Simulation summary

As measured, SrGe2 (P-3m1) has a volume of 25.11 Å³/atom (diffraction). SrGe2 in P-3m1 was studied in r2SCAN+rVV10, where its cell volume per atom equals 25 Å3/atom.
Experiment gives Cr3Si (Pm-3n) a C44 of 129 GPa. Within PBE, Cr3Si in Pm-3n is found to have an elastic modulus C$_{33}$ of 481 GPa, an elastic modulus C$_{44}$ of 143 GPa and an elastic modulus C$_{66}$ of 143 GPa.
Within r2SCAN0, orthorhombic K$_{3}$SbS$_{4}$ (remark: the highest of several in any direction) is found to have a longitudinal optical phonon frequency at the Γ point of 408 cm-1.
Experimentally, Mg4Ta2O9 (P-3c1) has a volume of 10.82 Å³/atom (diffraction). corundum-type Mg4Ta2O9 in P-3c1 was studied in revPBE+D3, where its cell volume per atom equals 11 Å3/atom.